r²SCAN predicts that the magnesium yttrium palladium phosphide MgYPd5P2 [P4/mmm] has a lattice parameter a of 4.081 angstrom and a lattice parameter c of 8.534 angstrom.
r²SCAN gives a Sc_Nb center in C15 NbCr2 [Fd-3m] (1 in 8) a lattice parameter a of 6.926 angstrom, a ⟨d⟩ from the doped site to its 16 NNs of 2.906 angstrom and a volumetric strain based on volume per atom of 0.553 %.
r²SCAN gives intermetallic PtAu11Zn4 [R3m] a lattice parameter a of 5.856 angstrom and a lattice parameter c of 26.83 angstrom.
r²SCAN predicts that intermetallic Ca2La2Ru [P4/mmm] has a lattice parameter a of 5.459 angstrom and a lattice parameter c of 5.996 angstrom.
r²SCAN gives a Hf_Nb center in zirconium niobium vanadium germanide ZrNbV2Ge2 [P4mm] (1 in 4) a lattice parameter a of 3.659 angstrom, a lattice parameter c of 7.254 angstrom, a ⟨d⟩ from the doped site to its 5 NNs of 2.744 angstrom and a volumetric strain based on volume per atom of 0.802 %.
HSE gives a Cr_Sc center (site 3 of 3) in B-type scandia (1 in 12) a lattice parameter a of 13.18 angstrom, a b-axis length of 3.170 angstrom, a lattice parameter c of 7.947 angstrom, a ⟨d⟩ from the doped site to its 6 NNs of 2.023 angstrom and a volumetric strain based on volume per atom of -1.533 %.
GGA-PBEsol predicts that a Pd_Y center (15-fold site) in Mn5Si3-type Y5Si3 (1 in 20) has a lattice parameter a of 8.320 angstrom, a lattice parameter c of 6.297 angstrom, a ⟨d⟩ from the doped site to its 15 NNs of 3.432 angstrom and a volumetric strain based on volume per atom of -1.693 %.
HSE predicts that a P_O center (site 4 of 5) in H4 Na2 Ni1 O10 Se2 [P-1] (1 in 20) has a lattice parameter a of 5.585 angstrom, a b-axis length of 6.014 angstrom, a lattice parameter c of 7.609 angstrom, a d_avg (doped site to nearest atom) of 2.168 angstrom and a volumetric strain based on volume per atom of 5.733 %.
r2SCAN+D3(BJ) predicts that As substituting for S (next to 3 Pt) in ZrPt2S2Se4 [P3m1] (12.5% As) has a lattice parameter a of 3.700 angstrom, a lattice parameter c of 16.36 angstrom, a ⟨d⟩ from the doped site to its 3 NNs of 2.496 angstrom and a volumetric strain based on volume per atom of -0.193 %.
r²SCAN predicts that Sr2CoWO6 [I4/m] (remark: not the ground state) has a lattice parameter a of 5.504 angstrom, a lattice parameter c of 8.153 angstrom, a mass per unit volume of 6.912 g/cm^3, a mean NN distance of 2.068 angstrom and a min. internuclear distance of 1.918 angstrom. As measured, it has a = 5.582, c = 7.982 Å (powder XRD).
r²SCAN gives intermetallic Cr8Co [C2/m] a lattice parameter a of 8.931 angstrom, a b-axis length of 8.470 angstrom, a lattice parameter c of 2.828 angstrom, a mass per unit volume of 7.773 g/cm^3, a mean NN distance of 2.438 angstrom and an average distance between Co and its 8 nearest neighbours of 2.451 angstrom.
r²SCAN predicts that an Ag_Co center in titanium cobalt silicide TiCoSi [P-62m] (1 in 9) has a lattice parameter a of 6.017 angstrom, a lattice parameter c of 3.708 angstrom, a ⟨d⟩ from the doped site to its 12 NNs of 2.714 angstrom and a volumetric strain based on volume per atom of 2.507 %.